[r2SCAN+rVV10] Pt4SnS3Se7 [#156]: lattice constant a = 3.691 Å, lattice constant c = 27.11 Å, density = 8.037 g/cm³, mean distance to the nearest neighbour = 2.509 Å
[HSE06+D3(BJ)] SbSBr [P3m1] (remark: doubtful: it includes the strain energy of another functional's geometry): formation energy = -0.51 eV/atom
[r2SCAN] VInCaF6 [#149], -2.25% uniaxial strain along [0001], other dimensions held: magnetic moment = 0.22 μB/atom
[SevenNet-0 (machine-learned potential)] GaLu3SiGe3O14 [#12]: shear modulus (Hill average) = 95.71 GPa, Young's modulus (Hill average) = 249.6 GPa, highest zone-centre vibration of the computed cell = 804.6 cm⁻¹, Poisson's ratio (Hill average) = 0.304, longitudinal speed of sound in a polycrystal = 6.652 km/s, transverse speed of sound in a polycrystal = 3.531 km/s
[r2SCAN] ordered CdSn0.5Si0.5P2 [#82]: volume = 23.3 Å³/atom
[SevenNet-l3i5 (machine-learned potential)] tetragonal YOF [#129]: volume = 13.8 Å³/atom [expt.: YOF (R-3m): volume 13.10 Å³/atom (diffraction)]
[MS-PBEl] GaNi2Pd [#123], +0.8% biaxial strain in the (110) plane: volume = 12.4 Å³/atom
[PBEsol] Co4ZrTaSi4 [Cmmm], -1.6% biaxial strain in the (001) plane (remark: without LO-TO splitting): highest zone-center phonon = 580 cm-1